Simulation summary

CdHgS2 (Cm, #8) | PBEsol | G_Hill 16.47 GPa | aggregate Young's modulus Y (VRH) 45.30 GPa | ω_max(Γ) of the simulation cell 292.5 1/cm | excess enthalpy over a mechanical mixture of P63mc CdS and P63mc HgS 2.907 meV per atom | isotropic Poisson ratio (VRH) 0.376 | polycrystalline longitudinal sound velocity 3.644 km s⁻¹
Ni3OsAl4 (Im-3m, #229) | PBEsol | DOS within ~0.4 eV of EF 0.406 states/eV per atom | G_Hill 85.84 GPa | aggregate Young's modulus Y (VRH) 224.3 GPa | ω_max(Γ) of the simulation cell 410.9 1/cm | excess enthalpy over a mechanical mixture of Pm-3m OsAl and Pm-3m NiAl -13.03 meV per atom | isotropic Poisson ratio (VRH) 0.306
AuIn2 (Fm-3m), -1% uniaxial strain along [110] | PBEsol | dimensionless electron–phonon coupling λel-ph 0.384 | electronic mean free path at room temperature 15.67 nm
KScO2 (R-3m) | PBEsol (remark: without LO-TO splitting) | maximum zone-center phonon frequency (no LO-TO splitting) 520 1/cm
Na (Im-3m, #229) | r2SCAN | dimensionless electron–phonon coupling λel-ph 0.163 | electronic mean free path at room temperature 47.54 nm; vs experiment: electron–phonon coupling constant = 0.16 (recommended thermodynamic lambda)
LiCd2P2 (I4/mmm) | r2SCAN+rVV10 (remark: without LO-TO splitting) | maximum zone-center phonon frequency (no LO-TO splitting) 242 1/cm
HfTaN2 (P-3m1) | AM05 | DOS within ~0.2 eV of EF 0.401 states/eV per atom | mean carrier speed at the Fermi energy 5.001 10⁵ m/s
Sc2AlIn5 (I4/mmm, #139) | PBE | DOS within ~0.4 eV of EF 0.467 states/eV per atom | excess enthalpy over a mechanical mixture of Pm-3m ScAl3 and Pm-3m ScIn3 37.00 meV per atom
SnCN2 (R-3m, #166) | PBE | theoretical E_gap 0.49 eV
Ti2VB6 (R-3m, #166) | PET-OMAD-S (machine-learned potential) | speed of sound (shear waves, polycrystal) 7.155 km s⁻¹ | θD from elastic constants 1161 K
W2IrCu (Pmm2, #25) | r2SCAN | lowest zone-center optical phonon frequency (negative if imaginary) 81.28 1/cm
face-centered cubic La | PBE | bulk modulus 25 GPa; vs experiment: bulk modulus = 23.1 GPa (fcc)
Zr2Ni (I4/mcm), +2.4% uniaxial strain along [100] | LDA | DOS within ~0.2 eV of EF 0.985 states/eV per atom | E(ε) − E(0) 2.627 meV per atom | uniaxial stress (+ tensile, − compressive) 2.036 GPa
magnesite (MgCO3) | PBE+D3(BJ) | CBM effective mass 1.19 m0
GaBP2 (P-4m2, #115), at a pressure of 1.5 GPa | PBE | V/N 15.7 Å3/atom
Ti2Pt2GeSi (P-4m2, #115), +4.5% shear deformation between [001] and [110] | SCAN | theoretical E_gap 0.97 eV
α-LiAlO2 (R-3m) | RPBE | theoretical minimum direct band gap 6.663 eV
B3 BeTe, ε_[111] = +2%, uniaxial | PBEsol | isotropic Poisson ratio (VRH) 0.215 | polycrystalline longitudinal sound velocity 4.694 km s⁻¹ | speed of sound (shear waves, polycrystal) 2.827 km s⁻¹ | θD from elastic constants 330.5 K
2H-SiC, ε_[0001] = -1.2%, uniaxial | GFN1-xTB (tight binding) | E(ε) − E(0) 2.304 meV per atom | uniaxial stress (+ tensile, − compressive) -5.438 GPa
TiAl (P-3m1, #164) | PBEsol | theoretical E_gap 0.00 eV; vs experiment: TiAl (P4/mmm): band gap = 0 eV (metallic, no gap)
WCo2Al (P4/mmm, #123) | PBEsol | DOS within ~0.2 eV of EF 0.453 states/eV per atom | mean carrier speed at the Fermi energy 3.879 10⁵ m/s | G_Hill 145.3 GPa | aggregate Young's modulus Y (VRH) 364.7 GPa | C11 463.4 GPa | C12 125.7 GPa
AgCuAl (F-43m, #216) | PBEsol (remark: doubtful) | speed of sound (shear waves, polycrystal) 1.156 km s⁻¹ | θD from elastic constants 154.1 K
TiWTaAl (F-43m) | EAM (force field) | polycrystalline longitudinal sound velocity 4.603 km s⁻¹ | speed of sound (shear waves, polycrystal) 2.150 km s⁻¹ | θD from elastic constants 276.9 K
ZrTiN (Pmn21) | PBEsol | E_f -1.37 eV per atom
ZnTe (R3m, #160) | PET-OMat-S (machine-learned potential) | lattice thermal conductivity at room temperature, averaged over x, y and z 13.59 W/(m·K) | isotopically pure lattice thermal conductivity κ_pure at room temperature, averaged over x, y and z 13.99 W/(m·K); vs experiment: ZnTe (cubic, F-43m): thermal conductivity = 0.18 W/(cm K) (300 K)
NbVC2 (P-6m2, #187) | r2SCAN | bulk modulus 245 GPa
Hf3SnO8 (Immm, #71) | PBEsol | V/N 12.3 Å3/atom
Ta2VB6 (R-3m) | RPBE (remark: doubtful: it includes the strain energy of another functional's geometry) | excess enthalpy over a mechanical mixture of P6/mmm TaB2 and P6/mmm VB2 6.204 meV per atom
W (Im-3m, #229) | PBEsol | DOS within ~0.2 eV of EF 0.452 states/eV per atom | mean carrier speed at the Fermi energy 8.252 10⁵ m/s | Drude plasma energy ħω_p averaged over directions 7.728 eV | orientation-averaged ρλ product 8.107 10⁻¹⁶ Ω m²; vs experiment: plasma energy = 6.4 eV; W (Im-3m): product of resistivity and mean free path = 10.1 10⁻¹⁶ Ω m² (film, by Fuchs' model, Fuchs-Sondheimer fit of resistivity against thickness)
antifluorite K2Se, at a pressure of 3 GPa | PBE0@PBE | theoretical minimum direct band gap 4.378 eV
GeC (R-3m), -2.4% biaxial strain in the (0001) plane | PBE+D3(BJ) | E(ε) − E(0) 20.94 meV per atom | mean biaxial stress (tension positive) -11.64 GPa
rock-salt SrSe (Fm-3m), -0.8% uniaxial strain along [110] | revPBE | V/N 32.1 Å3/atom; vs experiment: unstrained SrSe (Fm-3m): volume = 30.23 Å³/atom (diffraction)